hexagonal WC (P-6m2) was studied in DFT (PBEsol), where its volume equals 10.3 Å³ per atom. When it is measured, the volume is 10.38 Å³/atom (300 K, diffraction). Within EAM (force field), monoclinic Al5NiTaTi (P2) (remark: doubtful: it relaxed to a cell whose proportions differ from the given one's by over 8%; without LO-TO splitting) is found to have a highest zone-center phonon frequency of 330 cm⁻¹.